Computed values

Compound & Symmetry & System & Theory & Remark & Result & measured \\
\hline
LiYTe$_{2}$ & P-3m1 & - & r²SCAN & - & average volume per atom 28.7 Å³ per atom & - \\
HfPt$_{2}$ & I4/mmm & - & HSEsol & - & DOS within ~0.2 eV of E$_{F}$ 0.419 states/eV per atom; average band velocity magnitude at E$_{F}$ 5.367 10⁵ m/s & - \\
LiScAuAl & F-43m & - & mBEEF & - & calculated E$_{g}$ 0.41 eV & - \\
CaPbHf$_{2}$O$_{6}$ & Imm2 & (100) plane strained biaxially by +1% & B1WC & - & calculated minimum direct band gap 4.553 eV & - \\
Ba2Rh2Zn & R-3m & - & PET-OMat-S (machine-learned potential) & without LO-TO splitting & ω$_{max}$(Γ) 200 cm-1 & - \\
CaAlPO & P6$_{3}$mc & - & r²SCAN & - & minimum optical phonon frequency ω$_{min}$ at the Γ point (imaginary modes negative) 97.95 cm-1; orientation-averaged phonon thermal conductivity at 300 K 13.12 W m⁻¹ K⁻¹; phonon thermal conductivity κ$_{ph}$ in the plane normal to c at 300 K 14.84 W m⁻¹ K⁻¹; κ$_{L}$ along the c axis at 300 K 9.696 W m⁻¹ K⁻¹; orientation-averaged phonon thermal conductivity at 300 K for isotopically pure material 13.30 W m⁻¹ K⁻¹ & - \\
Na$_{3}$Sc$_{2}$AlSb$_{3}$H$_{3}$ & R3 & - & HSE06 & - & average volume per atom 22.4 Å³ per atom & - \\
NaLiTeO$_{4}$ & I-4 & +1.6% [110] uniaxial strain & GW (G₀W₀@HSE06) & - & calculated minimum direct band gap 7.114 eV & - \\
WPtCd & P4/nmm & - & HSE06 & - & bulk modulus B 157 GPa & - \\
SiC & P42/mnm & - & PBEsol on HSE06 bands + spin-orbit coupling & doubtful & μ$_{n}$ (∥ c, T = 300 K) 1230 cm² V⁻¹ s⁻¹; mobility of electrons along the normal to the strained plane at T = 300 K 1230 cm² V⁻¹ s⁻¹; 300 K hole mobility μ$_{p}$, avg. over crystal directions 360.0 cm² V⁻¹ s⁻¹; basal-plane hole mobility at 300 K 476.4 cm² V⁻¹ s⁻¹; hole mobility along the c axis at 300 K 127.4 cm² V⁻¹ s⁻¹; in-plane averaged hole mobility μ$_{h}$ (strained plane, T = 300 K) 476.4 cm² V⁻¹ s⁻¹ & SiC (4H, P63mc): electron mobility = 0.1 m²/(V s), or 1000 cm²/(V s) (along c), electron mobility = 1000 cm²/(V s) (298 K, undoped), hole mobility = 120 cm²/(V s) (in the basal plane, 298 K), hole mobility = 120 cm²/(V s) (along c, 298 K); SiC (phase not stated): hole mobility = 40 cm²/(V s) (single crystal, 300 K) \\
Nb$_{3}$C$_{2}$ & R3m & - & r²SCAN & - & heat of formation -0.59 eV atom⁻¹ & - \\
SrCdSSe & R3m & - & r²SCAN & - & D$_{calc}$ 5.134 g/cm3; average nearest-neighbor distance 2.870 angstrom; unit cell dimension a 4.180 angstrom; lattice parameter c 19.95 angstrom; average of the 6 shortest interatomic distances from the Cd site 2.841 angstrom & - \\
V$_{3}$Mo$_{5}$ & P4/mmm & at 8 gigapascals & PET-OMat-S (machine-learned potential) & - & average volume per atom 14.3 Å³ per atom & - \\
calcium scandate & Fd-3m & - & mBJ & - & orientationally averaged effective hole mass (harmonic average) 1.769 m_e & - \\
LaYRu$_{2}$Ge$_{2}$Si$_{4}$ & Amm2 & - & rev-vdW-DF2 & - & DOS within ~0.4 eV of E$_{F}$ 0.373 states/eV per atom & - \\
BaAuSn & P63/mmc & - & WC & doubtful: it relaxed to a cell whose proportions differ from the given one's by over 8%; without LO-TO splitting & ω$_{max}$(Γ) 158 cm-1 & - \\
Ga$_{2}$AlP$_{3}$ & I-4m2 & (001) plane strained biaxially by +3% & GFN1-xTB (tight binding) & - & total energy per atom referenced to zero strain 11.98 meV atom⁻¹; average of the two in-plane principal stresses (tension taken as positive) 2.808 GPa & - \\
ordered Ba$_{0.5}$Sr$_{0.5}$FeO$_{3}$ & Fm-3m & - & HSE06 & - & bulk modulus B 160 GPa & - \\
Cd5Se3Te2 & Immm & - & PET-OMat-S (machine-learned potential) & - & average volume per atom 25.8 Å³ per atom & - \\
RbNaCdF$_{6}$ & P312 & - & r2SCAN+SOC & doubtful: a missing or small moment may come from starting with too little spin, or none & DOS within ~0.2 eV of E$_{F}$ 1.218 states/eV per atom & - \\
Zr$_{4}$AuCu & Cmmm & - & MACE-MPA-0 (machine-learned potential) & - & average volume per atom 20.4 Å³ per atom & - \\
SrCO3 & R3m & - & MACE-MPA-0 (machine-learned potential) & - & average volume per atom 13.7 Å³ per atom & SrCO3 (Pnma): volume = 12.76 Å³/atom (diffraction) \\
ordered Mg$_{0.5}$Hg$_{0.5}$O & R-3m & at 8 gigapascals & GW (G₀W₀@PBE) & - & calculated minimum direct band gap 3.255 eV & - \\
KCoO$_{2}$ & P4/nmm & (001) plane strained biaxially by -1% & AK13 & not the ground state & highest spin magnetic moment among all atomic sites 2.929 μ_B & - \\